At the HSE06 hybrid DFT level, spinel Mg2GeO4 (under uniaxial strain of -1.5% in the [001] direction) shows a V/N of 10 A^3/atom. When unstrained Mg2GeO4 (Fd-3m) is measured, the volume is 10.01 Å³/atom (diffraction). According to rVV10, NiSe2 (nickel selenide) in #164 has a lowest optical phonon frequency at Γ (imaginary shown as negative) of 115.9 cm-1.